First-principles data

In the lab, TiSi2 (Fddd) shows a volume of 14.14 Å³/atom (diffraction). Within GGA-PBE, C49-titanium disilicide is found to have a cell volume per atom of 14 Å³/atom.